[r2SCAN meta-GGA] orthorhombic Fe4Co3PdB4 (Amm2): density of states within about 0.4 eV of the Fermi level = 0.567 states/eV per atom, spin polarisation near the Fermi level = -52.07 %, largest spin moment on one atom = 2.464 μB
[r²SCAN+D3(BJ)] monoclinic carbon dioxide (C2/c): lattice constant a = 6.101 Å, lattice constant b = 6.120 Å, lattice constant c = 5.033 Å, density = 1.597 g/cm³, mean distance to the nearest neighbour = 1.160 Å, β of the conventional cell = 103.1 ° [measured: CO2 (solid, Pa-3): density = 1.54 g/cm³ (194.7 K, initial density of shock-experiment sample)]
[rev-vdW-DF2] rhombohedral antimony(III) telluride (R-3m), applied [1-100]–[0001] shear of +3.38%: energy relative to the unstrained cell = 3.095 meV/atom, shear stress = 0.839 GPa
[HSE06+D3(BJ)] rhombohedral Sb3Se4 (R-3m), uniaxial [11-20] strain of -1.2%: density of states within about 0.2 eV of the Fermi level = 0.294 states/eV per atom
[PET-OMat-S (machine-learned potential)] Pd8AgAu (P2/m), on the lattice of Cu8AgAu: shear modulus (Hill average) = 84.58 GPa, Young's modulus (Hill average) = 235.6 GPa, Poisson's ratio (Hill average) = 0.393, longitudinal speed of sound in a polycrystal = 5.748 km/s, transverse speed of sound in a polycrystal = 2.417 km/s, elastic Debye temperature = 343.8 K
[evGW0@r²SCAN] tetragonal Pb4CdS3Se2 (I4/mmm), uniaxial [001] strain of -1.2%: calculated smallest direct gap = 1.017 eV
[DFT (PBEsol)] hexagonal palladium silicide (P63/mmc): density of states within about 0.2 eV of the Fermi level = 0.447 states/eV per atom
[HISS] trigonal Cu2UF6 (P321): net magnetic moment = 0.2 μB per atom
[MACE-MPA-0 (machine-learned potential)] hexagonal Zr6CuGa2 (P-62m): volume = 20 Å³ per atom
[r2SCAN meta-GGA] CsInBiH (P3m1), -2% biaxial strain in the (0001) plane: median energy of the optical transitions = 2.835 eV, energy relative to the unstrained cell = 5.122 meV/atom, mean in-plane stress, positive in tension = -1.178 GPa
[rSCAN] orthorhombic Ca2BiTaO6 (Amm2) (remark: doubtful: it includes the strain energy of another functional's geometry): formation energy = -2.7 eV per atom
[DFT (PBEsol)] rhombohedral TlAgMnSnCl6 (R3): formation energy = -0.9 eV per atom
[HSE06 hybrid DFT] hexagonal manganese triiodide (P63/mcm), uudd state: largest spin moment on one atom = 4.186 μB
[HSE06 hybrid DFT] CuV2O6 (Amm2): net magnetic moment = 0.1 μB per atom
[r2SCAN meta-GGA] cubic nickel ditelluride (Pa-3), in the unit cell of PdTe2: bulk modulus = 36 GPa [measured: unstrained NiTe2 (P-3m1): bulk modulus = 53.3 GPa (synchrotron powder XRD at room temperature)]
[HSE06 hybrid DFT] rhombohedral CsSrCaO6I (R3): calculated smallest direct gap = 4.561 eV, hole mass (harmonic mean over directions) = 3.476 m_e